DFT results

According to DFT (PBE), alpha-O₄Sr₂V has a calculated band gap of 0.00 eV. Experimentally, O4Sr2V (I4/mmm) has a band gap of 0.2 eV (film, optical conductivity).